DFT results

Task: estimate the HSE03 result for EuS (Fm-3m).
Answer: magnetization M 3.50 μB per atom
In experiments on it, the saturation moment per atom is 3.42 μB.

Q: What does PBE+D3(BJ) give for a neutral W vacancy in WSe2 (P63/mmc) (under -4.5% of biaxial strain in the (0001) plane, 24-atom cell, Se-rich)?
A: The defect formation energy is 2.97 eV.

Q: What does r²SCAN give for the (001) facet of theta-aluminum oxide (t_film = 16.5 Å)?
A: The ionisation energy is 6.85 eV.

Task: estimate the PBE+D3(BJ) result for HgZnSe2O8 (Pm) (remark: doubtful: it includes the strain energy of another functional's geometry).
Answer: formation energy per atom -0.70 eV per atom

Q: What does EAM (force field) give for the (001) facet of gold (t_film = 6.2 Å)?
A: The γ_surf is 1.24 J/m².
In experiments on Au (fcc, Fm-3m), the mean surface energy is 1.4 J/m².

Task: estimate the PW91 result for Cl incorporated on the O sublattice (ClO) in xenotime-type lanthanum orthophosphate (1 out of 24).
Answer: theoretical largest Eg near the Fermi energy 2.072 eV and theoretical ε(lowest unoccupied) − ε(highest occupied) 1.298 eV
Experimentally, undoped LaPO4 (P21/c) has a band gap of 8.7 eV.

Task: estimate the GGA-PBEsol result for the (100) facet of tetragonal BaNi2As2 (t_film = 4.2 Å) (remark: doubtful: it includes the strain energy of another functional's geometry).
Answer: γ_surf 0.95 J/m²

Task: estimate the SevenNet-l3i5 (machine-learned potential) result for Gd8O8SeS3 (P-3m1).
Answer: compression modulus 106 GPa

Q: What does GGA-PBEsol give for the (11-20) facet of ordered Mg0.5Zn0.5O (R3m) (t_film = 8.1 Å)?
A: The ionisation energy is 5.54 eV.

Task: estimate the r²SCAN result for the (100) facet of ordered Cd0.5Zn0.5Te (Pmn2_1) (t_film = 9.0 Å).
Answer: electron affinity (EA) 3.38 eV

Task: estimate the PW91 result for ordered Mg0.625Hg0.375 (P6_3/mcm).
Answer: density of electronic states g(E) within roughly 0.4 eV on either side of the Fermi level 0.311 states/eV per atom

Q: What does GGA-PBE give for Si2Sb3AsO14 (P3)?
A: The me* is 0.47 m_e.

Task: estimate the PBE+rVV10L result for a neutral Zr antisite on the Ti site (ZrTi) in ZrTi2N3 (P-3m1) (24-atom host supercell).
Answer: density of electronic states g(E) within roughly 0.4 eV on either side of the Fermi level 0.375 states/eV per atom

Task: estimate the HSEsol result for the (11-20) facet of AgCuCl2 (P3m1) (t_film = 5.9 Å).
Answer: theoretical energy band gap 3.09 eV

Q: What does PET-MAD-S 1.6+D3(BJ) (machine-learned potential) give for CdTeMoO6 (P-42_1m)?
A: The volume per atom is 13.8 A^3/atom.
Experimentally, it has a volume of 14.05 Å³/atom (diffraction).

Task: estimate the GGA-PBE result for WSiC2 (P63mc).
Answer: formation energy per atom 0.30 eV per atom